DFT results

According to HSE06+D3(BJ), Mg2SeBr2 (P-3m1) has a calculated smallest direct gap of 4.301 eV.

At the GW (G₀W₀@r2SCAN) level, Ag2GeTe2Se (Cmc2_1) (lattice parameters set to Ag2GeTe2S values) shows a calculated smallest direct gap of 0.804 eV.

At the HSE06 level, Mg5CdO6 (P-3m1) shows a calculated smallest direct gap of 4.123 eV.

According to SOGGA, Ca2NH (R3m) has a calculated smallest direct gap of 1.921 eV.

At the HSE06 level, HfZrPtTe6 (Cm) shows a calculated smallest direct gap of 0.484 eV.

According to WC, In3Ga2AlP6 (C222) (lattice parameters set to In3Ga2AlAs6 values) has a calculated smallest direct gap of 0.495 eV.

At the revTPSS level, SrAl2S4 (I422) (lattice parameters set to BaAl2S4 values) shows a calculated smallest direct gap of 4.106 eV.

According to HSE06, In5GaSb6 (P31m) has a calculated smallest direct gap of 0.271 eV.

At the r2SCAN+SOC level, Mg2Cd3Se3Te2 (R3m) (-2.4% axial strain in the [0001] direction) shows a calculated smallest direct gap of 0.681 eV.

According to LDA, InTe (R3m) ((0001) biaxial strain, ε_∥ = -4.5%, ε_⊥ = 0) has a calculated smallest direct gap of 0.896 eV. In the lab, unstrained InTe (I4/mcm) shows a band gap of 0.22 eV (polycrystal, optical absorption).

At the DD-r2SCANH level, Bi4O7 (P-1) ((100) biaxial strain, ε_∥ = +3%, ε_⊥ = 0) shows a calculated smallest direct gap of 2.860 eV. Measurements on unstrained Bi4O7 (P-1) find a band gap of 1.89 eV (optical gap quoted from earlier work).

At the r2SCAN level, InGa2Al2P5 (Imm2) shows a calculated smallest direct gap of 1.742 eV.

According to CAM-B3LYP+SOC, HfThBr8 (I-4m2) has a calculated smallest direct gap of 6.375 eV, a shear modulus (Hill average) of 11.14 GPa, a Young's modulus (Hill average) of 29.96 GPa, an elastic constant C11 of 99.88 GPa, an elastic constant C12 of 17.73 GPa and an elastic constant C13 of 14.78 GPa.

At the HSE06 level, BeGePAs (I2_12_12_1) (lattice parameters set to BeSnPAs values) shows a calculated smallest direct gap of 1.965 eV.

According to r2SCAN, In5P2As2Sb (Cm) (+1.6% [100] uniaxial strain, lateral dimensions fixed) (remark: doubtful: the gap is so narrow that the bands may be crossed or inverted) has a calculated smallest direct gap of 0.030 eV.

At the SOGGA11-X level, GaAl2P3 (I-4m2) (+2.4% uniaxial strain along [001], other dimensions held) (remark: doubtful: the pseudopotential, basis or grid may have caused an error) shows a calculated smallest direct gap of 4.492 eV.